Calculated properties

PET-OMAD-S (machine-learned potential) run on TiMoC (P3m1), neutral vacancy on the carbon sublattice, vs. pure elements, 27 atoms/cell finished: ΔEf = 2.4 eV
HSE06@PBE run on cubic diamond (C), (110) slab, hydrogen-terminated film, 3.8 Å thick finished: theoretical energy gap = 3.6 eV [expt.: bulk C (diamond, Fd-3m): band gap = 5.6 eV (0 K)]
r2SCAN run on NiCu6 (C2/m), (001) surface, 7.6 Å film finished: work function φ = 4.5 eV
PBEsol run on TiGeSi (C2/c) (remark: doubtful: it includes the strain energy of another functional's geometry) finished: E_form = -0.6 eV atom⁻¹
MACE-MPA-0 (machine-learned potential) run on ordered Mg0.8Zn0.2O (Immm), (010) slab, thickness t = 4.2 Å finished: surface energy γ = 0.7 J m-2
PET-MAD-S 1.6 (machine-learned potential) run on ordered Mg0.5Zn0.5Se (P3m1), (11-20) slab, thickness t = 8.3 Å finished: surface energy γ = 0.4 J m-2
MACE-MPA-0 (machine-learned potential) run on GaAl2Sb3 (Imm2), (010) surface, 6.5 Å film finished: surface energy γ = 0.5 J m-2
HSE06+D3(BJ) run on chalcopyrite CdGeAs2 (I-42d), (110) slab, thickness t = 6.3 Å finished: theoretical Eg^dir = 1.065 eV [expt.: bulk CdGeAs2 (I-42d): band gap = 0.57 eV]